Simulation summary

Sr16Co7ScNb8O48 (Fm-3m), (110) surface, no spin / r2SCAN+U / surface energy: 1.75 J/m2
Ba2InSbTe5 (Pnma) / r2SCAN / bulk modulus: 23 GPa
Mg$_{6}$GaSn$_{2}$ (P-62m, no. 189) / OFR2 / density: 3.82 g/cm³
Sc$_{8}$SnSi$_{7}$O$_{28}$ (P1, no. 1), spin-restricted / r2SCAN0 / theoretical band gap: 7.36 eV
Er2ZnS4 (Pnma), Cu on Zn's site / r2SCAN, against HSE06's band edges (remark: 4f levels left out) / defect's donor level, below the conduction-band bottom: 3.00 eV / defect's acceptor level, above the valence-band top: 0.93 eV / defect's deepest level, from the nearer band edge: 0.93 eV
Zn5Te4Se (Imm2) / DD-r2SCANH with spin-orbit coupling / excess of the least direct gap over the band gap by DD-r2SCANH: 0.00 eV
RbPrTe4 (P4/nbm) / r2SCANh (remark: 4f levels left out) / theoretical least direct gap: 1.74 eV / theoretical band gap with spin-orbit coupling: 0.92 eV
face-centered cubic Sr, spin-restricted / r2SCAN / volume: 56.7 Å³/atom [experimental value: Sr (Fm-3m): volume = 56.32 Å³/atom (diffraction)]
Fe7PdSe16 (R-3) / HSE06 / theoretical band gap: 0.17 eV
Ta$_{2}$Nb$_{2}$Ru (R-3m, no. 166) / r2SCAN / formation energy: -0.26 eV/atom
Ba8Sr8Ca7SnMo8O48 (F-43m) / r2SCAN / density: 5.42 g/cm³ / energy above competing phases: 44 meV/atom / cohesive energy: 5.71 eV/atom / states at Fermi level: 0.17 per eV per atom
Fe$_{5}$CoGa$_{6}$ (Cmmm, no. 65) / r2SCAN / volume: 12.8 Å³/atom
Mg$_{2}$SnGeN$_{4}$ (Pmn2$_{1}$, no. 31) / HSE06 / theoretical least direct gap: 2.78 eV / density: 4.85 g/cm³ / energy above competing phases: 19 meV/atom
Ga3O3N (Imm2) / r2SCAN / formation energy: -1.59 eV/atom
NdVGe$_{3}$ (P6$_{3}$/mmc, no. 194) / PBEsol / volume: 18.4 Å³/atom
Bi$_{2}$Se (P-3m1, no. 164), (0001) surface, slab: large / the study of adsorption in BEEF-vdW (on RPBE's structures) / spread of the adsorption energy of H over BEEF-vdW's ensemble: 0.08 eV
KLiMgTe$_{2}$ (P2/m, no. 10) / HSE06 / theoretical band gap: 3.07 eV
HfZr$_{2}$N$_{4}$ (Pnma, no. 62) / r2SCAN / formation energy: -1.81 eV/atom
spinel Lu$_{2}$CdSe$_{4}$, (310) surface / r2SCAN / surface energy: 0.66 J/m2
La$_{6}$Mg$_{23}$Sb (Fm-3m, no. 225) / r2SCAN / formation energy: -0.22 eV/atom
Rb$_{2}$Cu$_{2}$ZrTe$_{4}$ (C222, no. 21) / HSE06 / theoretical least direct gap: 2.08 eV / theoretical band gap with spin-orbit coupling: 1.81 eV
beta-SiB$_{3}$, interstitial S / the study of a defect (r2SCAN, against HSE06's band edges) / defect's formation energy in mid-gap, under the growth that favours it: 3.20 eV / interstitial's formation energy in mid-gap, from its element: 1.36 eV
CdGaSbTe (R3m, no. 160) / r2SCAN / volume: 31.9 Å³/atom
1T-SnSe$_{2}$ (P-3m1, no. 164) / G0W0 from r2SCAN / theoretical band gap by G0W0: 1.09 eV [experimental value: band gap = 1.0 eV (1T layered hexagonal (trigonal), optical absorption)]